Calculated properties

* monoclinic Ba2InSi3 (Cm), on the lattice of Ba2InGa3: hybrid DFT (HSE06) calculated band gap E_g 0.00 eV
* orthorhombic ordered Ba0.5Sr0.5Zn2 (Immm): HISS calculated band gap E_g 0.00 eV
* orthorhombic Cs2TiSe3 (Cmcm), +2% biaxial strain in the (010) plane, other dimensions held: AM05 calculated band gap E_g 1.04 eV
* hexagonal ScPt2Zn3 (P6/mmm), +1% biaxial strain in the (0001) plane, other dimensions held: hybrid DFT (HSE06) calculated band gap E_g 0.00 eV
* Cd4ZnSe5 (I-4m2): B1WC calculated band gap E_g 1.46 eV
* triclinic GaBrI2 (P-1): r2SCANh calculated band gap E_g 3.25 eV
* orthorhombic AgCu2Al (Ama2): DFT (LDA) calculated band gap E_g 0.00 eV
* orthorhombic PbZrO3 (lead zirconium oxide) (Imma): hybrid DFT (HSE06) calculated band gap E_g 3.15 eV
* NaSc2BiO6 (R3): hybrid DFT (HSE06) calculated band gap E_g 3.28 eV
* hexagonal AgCl (silver monochloride) (P63mc): hybrid DFT (HSE06) calculated band gap E_g 2.77 eV; vs measured: AgCl (phase not stated): band gap = 3.2 eV (50 K)
* YbPtSb (F-43m): optB86b-vdW (remark: 4f levels left out) calculated band gap E_g 0.00 eV
* cubic SrCaAuBi (F-43m): PBE0 calculated band gap E_g 0.89 eV
* Y3AgO6 (P2/m), on the lattice of La3AgO6: hybrid DFT (HSE06) calculated band gap E_g 1.98 eV
* trigonal CsKSbF6 (P3m1), on the lattice of CsKBiF6: hybrid DFT (HSE06) calculated band gap E_g 0.00 eV
* tetragonal Zr2RuIn (P4/mmm), at 8 GPa: TPSS calculated band gap E_g 0.00 eV
* delafossite silver aluminium oxide (R-3m): LC-ωPBE calculated band gap E_g 8.34 eV; vs measured: band gap = 3.2 eV (3-layer polytype, powder, diffuse reflectance)
* tetragonal Ti2TaSb (P4/mmm): DFT-PBEsol calculated band gap E_g 0.00 eV
* monoclinic YK2BiSeS3 (Pm), on the lattice of YTl2BiSeS3: hybrid DFT (HSE06) calculated band gap E_g 2.72 eV
* orthorhombic ordered BeSe0.5S0.5 (Imma): rVV10 calculated band gap E_g 3.00 eV
* rhombohedral ordered GaP0.25Sb0.75 (R3m): hybrid DFT (HSE06) calculated band gap E_g 0.00 eV
* Ac2Se2Te (P-3m1): DD-RSH-CAM calculated band gap E_g 2.87 eV
* orthorhombic W3Al5 (Pmmm): LDA+SOC calculated band gap E_g 0.00 eV
* trigonal SrZrF6 (strontium hexafluorozirconate) (P312): DFT-PBEsol calculated band gap E_g 7.20 eV
* monoclinic Sc2Ti2O7 (C2/m), on the lattice of Sc2Si2O7: PBE0 calculated band gap E_g 6.18 eV